Compound	Symmetry	Method	Result	experiment
orthorhombic PtSi	-	rVV10	ΔH$_{f}$ -0.55 eV atom⁻¹	formation enthalpy = -120 kJ/mol (298.15 K)
V$_{5}$Ge$_{3}$	I4/mcm	OFR2	lattice parameter along the a axis 9.486 angstrom; c-axis length 4.784 angstrom	a = 9.566, c = 4.841 Å (polycrystal, powder X-ray diffraction)